Simulation summary

PBEsol predicts that Hg2GaAl intermetallic (space group C2/m) (using the Zn2GaAl cell parameters) (remark: without LO-TO splitting) has a highest phonon wavenumber at q = 0 (without LO–TO splitting) of 299 cm⁻¹.
PBEsol predicts that open-framework silicon (Si24) (-1.6% uniaxial strain parallel to [010]) has a softest optical mode frequency at q = 0 (negative if unstable) of 53.51 cm⁻¹.
r2SCAN+SOC gives Na2Rh intermetallic (space group Fm-3m) (P = 1 GPa) a DOS near E_F (about ±0.2 eV) of 1.845 states/eV per atom, a maximum atom-resolved spin moment of 0.772 μ_B and a maximum absolute local orbital moment of 0.358 μ_B.
PBEsol gives zinc-blende ZnO (remark: doubtful: two programs disagree under PBEsol) an average electronic part of the relative permittivity of 7.042 and a long-wavelength index of refraction (isotropic average) of 2.654. Experimentally, ZnO (wurtzite, P63mc) has an electronic permittivity of 3.75 and a refractive index of 2 (300 K).
r2SCANh gives the calcium indium phosphide CaIn2P2 (space group R-3m) a computed electronic band gap of 1.21 eV.
OFR2 predicts that Zn2Ni4ScYSr2 (space group C222) (remark: doubtful: it includes the strain energy of another functional's geometry) has an E_f of -0.18 eV per atom.
SevenNet-l3i5 (machine-learned potential) predicts that Cu2CaSiS4 (space group I-42m) (+1.6% uniaxial strain parallel to [100]) (remark: without LO-TO splitting) has a highest phonon wavenumber at q = 0 (without LO–TO splitting) of 485 cm⁻¹.
r2SCAN predicts that ZrVAl2 intermetallic (space group P4/mmm) (remark: doubtful) has an average electron speed at the Fermi level of 3.907 10⁵ m/s.
HSE06 predicts that BaMgPd2Cd2 intermetallic (space group P-3m1) (using the BaMgPd2Zn2 cell parameters) (remark: without LO-TO splitting) has a highest phonon wavenumber at q = 0 (without LO–TO splitting) of 242 cm⁻¹.
GW (G0W0 from PBE) gives AuC2N3 (space group Cmcm) ((001) biaxial strain, ε = -2.4%) a computed minimum vertical band gap of 3.834 eV.
r2SCAN predicts that AlGa3N2As2 (space group P3m1) has a V/N of 16.4 Å³/atom.
SOGGA11 predicts that W2RuPt intermetallic (space group Cmmm) has a V/N of 15.1 Å³/atom.
r2SCAN predicts that scandium oxysulfide (Sc2O2S) (space group P-3m1) ((0001) biaxial strain, ε = +1.5%) has a V/N of 13.9 Å³/atom. In the lab, unstrained Sc2O2S (P63/mmc) shows a volume of 13.43 Å³/atom (diffraction).
r2SCAN gives the potassium indium tantalum selenide KIn2TaSe4 (space group I-42m) a V/N of 31.1 Å³/atom.
PBEsol predicts that Ba2LaRuO6 (space group R-3) (+1% uniaxial strain along [11-20]) (remark: not the ground state; without LO-TO splitting) has a highest phonon wavenumber at q = 0 (without LO–TO splitting) of 726 cm⁻¹.
RPA@r2SCAN predicts that the zinc indium nitride Zn2InN (space group R-3m) has an E_f of 0.14 eV per atom.
HSE06 predicts that YSH (space group P-6m2) has a computed electronic band gap of 2.51 eV.
PET-OMat-S (machine-learned potential) predicts that Cd3Hg3S2Se4 (space group P-3m1) (on the lattice of Cd3Sn3S2Se4) (remark: without LO-TO splitting) has a highest phonon wavenumber at q = 0 (without LO–TO splitting) of 207 cm⁻¹.
HSEsol gives B1 zirconium monocarbide (uniaxial ε_[111] = +2%, ε_⊥ = 0) a softest optical mode frequency at q = 0 (negative if unstable) of 396.3 cm⁻¹.
PBEsol gives Sr5SSe4 (space group I4/mmm) a bulk modulus B of 47 GPa.
HSE06 gives K2PbSb2 (space group Ibam) a softest optical mode frequency at q = 0 (negative if unstable) of 30.14 cm⁻¹.
optB88-vdW gives 3R-molybdenum diselenide a computed electronic band gap of 0.90 eV. Experimentally, MoSe2 (R3m) has an optical gap of 1.54 eV (nanostructure, 1 layer, photoluminescence).
PET-OMat-S (machine-learned potential) gives Hf2Nb2In intermetallic (space group I4/mmm) a bulk modulus B of 119 GPa.
r2SCAN predicts that V2Mo intermetallic (space group P-3m1) has an in-plane ρλ product of 6.162 10⁻¹⁶ Ω m² and a product of resistivity and electron mean free path along the c direction of 7.670 10⁻¹⁶ Ω m².